B2 TiRu by MACE-MPA-0 (machine-learned potential) (remark: without LO-TO splitting) → highest-frequency Γ mode without LO–TO splitting 209 1/cm
AgIn (P-6m2), +1.5% axial strain in the [11-20] direction by PBE (remark: without LO-TO splitting) → highest-frequency Γ mode without LO–TO splitting 139 1/cm
LaHfNO2 (Pmma), at 6 gigapascals by PBE0@PBE → theoretical energy band gap 3.20 eV; vs measured: LaHfNO2 (Pnma) at ambient pressure: band gap 3.35 eV
calcite-type TiBO3 (R-3c) by PBEsol → mean atomic volume 9.2 Å³/atom; vs measured: volume 9.42 Å³/atom (diffraction)
VReSe4 (P-6m2), at 6 gigapascals by rev-vdW-DF2 → density of states N(E) averaged over approximately E_F ± 0.2 eV 0.807 states/eV per atom, max. atomic spin moment m_s 0.000 μ_B
Ti2N2O (Cmc21), +0.75% biaxial strain in the (010) plane by PBEsol → mean atomic volume 16.3 Å³/atom
HfTiVN3 (I4mm), +1.2% biaxial strain in the (001) plane by PBEsol → mean atomic volume 10.1 Å³/atom
Ti2SiO6 (C2) by PBEsol → minimum first-shell coordination distance d_min of Ti 1.803 angstrom, d_max from Ti to its first coordination shell 1.814 angstrom
AlNbC2 (P3m1) by PBE → theoretical energy band gap 0.00 eV
Y3InGa2N6 (P3m1) by PET-OMAD-S (machine-learned potential) → G_H 37.64 GPa, Hill-averaged Young's modulus 102.7 GPa, elastic stiffness coefficient c11 174.6 GPa, elastic stiffness coefficient c12 97.66 GPa, elastic stiffness coefficient c13 103.7 GPa, elastic stiffness coefficient c33 182.3 GPa
YScAlN3 (Imm2), at 8 gigapascals by SCAN → theoretical energy band gap 0.89 eV
HfZr3S2Se6 (Pm) by PBE+D3(BJ) (remark: doubtful: the gap is so narrow that the bands may be inverted) → average electron effective mass 0.42 m₀